Computed values

BaAl₂S₄ [I422] / AFQMC / cohesive energy 4.781 eV per atom
ZrSi₂C₃ [Imm2] / r2SCAN / volume 12.1 A^3/atom
Rb₂TiF₆ [Fm-3m], with the lattice vectors of Cs₂TiF₆ / B3PW91 / calculated bandgap energy 7.48 eV
YN [P6₃/mmc], under +1.5% shear between [1-100] and [11-20] / DD-r2SCANH / calculated minimum vertical band gap 2.230 eV [experimental value: unstrained YN (Fm-3m): smallest direct gap = 1.45 eV (powder, optical absorption edge)]
Na3VS3Se [R3m], on the lattice of Ag3VS3Se / PBEsol (remark: without LO-TO splitting) / maximum zone-center phonon frequency (no LO-TO splitting) 492 cm-1
LuCoH₆ [R-3m], under biaxial strain of +2.25% in the (0001) plane / r2SCAN / calculated bandgap energy 1.78 eV
brownmillerite Sr2In2O5 [Ima2], +1.6% uniaxial strain along [100] / r2SCAN+D3(BJ)+SOC / elastic strain energy 1.289 meV atom⁻¹ / σ (uniaxial, tension positive) 1.679 GPa
CsSbTe₂ [R3m] / PET-MAD-S 1.6 (machine-learned potential) / lowest ω_opt(Γ) (< 0 if imaginary) 37.33 cm-1
In2Ga3Sb5 [I-4m2] / r2SCAN / volume 31.3 A^3/atom
Ga₄Al₂AsSb₅ [P3m1] / HSE06 (remark: doubtful: the gap is so narrow that the bands may be inverted) / mh* (harmonic average over directions) 0.101 m_e
TaNb₂V₂N₅ [P3m1] / BEEF-vdW / density of states within about 0.2 eV of the Fermi energy 0.139 states/eV per atom
Sr₂GeO₄ [I4/mmm] / PBEsol / formation energy per atom -2.54 eV per atom
ordered Ba₂Al₀.₅Ga₀.₅Te₄ [Pm] / GAM / density of states within about 0.4 eV of the Fermi energy 0.111 states/eV per atom
ordered Hf₀.₅Zr₁.₅CN [Pmmm] / MS1 (remark: doubtful: it includes the strain energy of another functional's geometry) / formation energy per atom -1.41 eV per atom
Sn₂Pb₃Se₆ [C2], with the lattice vectors of Sn₂Ge₃Se₆ / PET-MAD-S 1.6 (machine-learned potential) / lowest ω_opt(Γ) (< 0 if imaginary) 43.13 cm-1
Pb3SnTe4 [R-3m] / PBEsol / volume 32.8 A^3/atom